{"compound": "B1 lanthanum monotelluride", "system": "-4.5% biaxial strain in (111), no Poisson relaxation", "observed": "unstrained LaTe (NaCl type, Fm-3m): resistivity = 50 μΩ cm", "method": "GGA-PBEsol", "lowest optical-branch frequency at the BZ center (negative for an imaginary mode) [cm⁻¹]": 180.6, "phonon-limited basal-plane resistivity at 300 K [micro-ohm cm]": 16.13, "phonon-limited electrical resistivity ρc at 300 K [micro-ohm cm]": 16.01, "electron-phonon coupling constant λ": 0.319, "average distance an electron travels between collisions at 300 K [nm]": 8.573}
{"compound": "Au2PdSn", "space_group": "P-6m2", "method": "r²SCAN", "E_f [eV/atom]": -0.01}
{"compound": "c-boron nitride", "system": "at 8 gigapascals", "observed": "BN (F-43m) at ambient pressure: volume = 5.91 Å³/atom (diffraction)", "method": "r²SCAN+D3(BJ)", "V/N [Å³/atom]": 5.7}
{"compound": "TiMo5Pt2", "space_group": "P-4m2", "method": "r²SCAN+rVV10", "remark": "doubtful: it includes the strain energy of another functional's geometry", "E_f [eV/atom]": -0.25}
{"compound": "BeCdSSe", "space_group": "P3m1", "system": "(0001)-plane biaxial strain: -2.25%", "method": "GGA-PBEsol", "polycrystalline longitudinal elastic wave velocity vl [km s⁻¹]": 4.696, "polycrystalline shear wave velocity [km s⁻¹]": 2.389, "Debye temperature from elastic constants [K]": 294.4}
{"compound": "rock-salt strontium sulfide", "space_group": "Fm-3m", "observed": "band gap = 4.1 eV (298 K)", "method": "GW (G₀W₀@PBEsol)", "theoretical VBM–CBM gap [eV]": 3.86}
{"compound": "A-lanthana", "observed": "highest zone-centre phonon = 408 cm⁻¹ (single crystal, Raman spectroscopy)", "method": "GGA-PBEsol", "remark": "without LO-TO splitting", "ω_max(Γ) [cm⁻¹]": 439}
{"compound": "TaScS2", "space_group": "P-6m2", "method": "GGA-PBEsol", "E_f [eV/atom]": -1.06}
{"compound": "Al3Sb2As", "space_group": "I-4m2", "method": "GGA-PBEsol", "polycrystalline shear wave velocity [km s⁻¹]": 2.772, "Debye temperature from elastic constants [K]": 305.9}
{"compound": "TiWAl6", "space_group": "P4/mmm", "method": "EAM (force field)", "remark": "doubtful: it relaxed to a cell whose proportions differ from the given one's by over 8%", "C44 [GPa]": 32.33, "νH": 0.362, "polycrystalline longitudinal elastic wave velocity vl [km s⁻¹]": 4.899, "polycrystalline shear wave velocity [km s⁻¹]": 2.280, "Debye temperature from elastic constants [K]": 298.2}
{"compound": "VW", "space_group": "Pm-3m", "method": "MS2", "density of states within about 0.4 eV of the Fermi energy [states/eV per atom]": 0.780, "ΔH_mix from the Im-3m end members V and W [meV atom⁻¹]": -99.66}
{"compound": "spinel zinc silicate", "observed": "Zn2SiO4 (R-3): volume = 12.42 Å³/atom (diffraction)", "method": "PET-OMat-S (machine-learned potential)", "V/N [Å³/atom]": 10.1}
{"compound": "B2 ScRu", "space_group": "Pm-3m", "system": "+1% biaxial strain in the (001) plane, other dimensions held", "method": "PET-MAD-S 1.6 (machine-learned potential)", "remark": "without LO-TO splitting", "ω_max(Γ) [cm⁻¹]": 199}
{"compound": "ZrSiC2", "space_group": "P6_3mc", "method": "GGA-PBE", "hole effective mass mh* harmonically averaged over directions [m0]": 0.721}
{"compound": "bcc lithium metal", "observed": "shear modulus = 4.2 GPa (β (bcc, A2)), Young's modulus = 11.5 GPa (bcc), C11 = 13.42 GPa (bcc, single crystal, 298 K), C12 = 11.44 GPa (bcc, single crystal, 298 K)", "method": "AM05", "density of states within about 0.2 eV of the Fermi energy [states/eV per atom]": 0.484, "average band velocity magnitude at EF [10⁵ m/s]": 8.330, "G_Hill [GPa]": 4.18, "E_VRH [GPa]": 11.36, "C11 [GPa]": 14.29, "C12 [GPa]": 12.90}
{"compound": "gamma-vanadium dihydride", "observed": "volume = 6.49 Å³/atom (diffraction)", "method": "revPBE", "V/N [Å³/atom]": 6.4}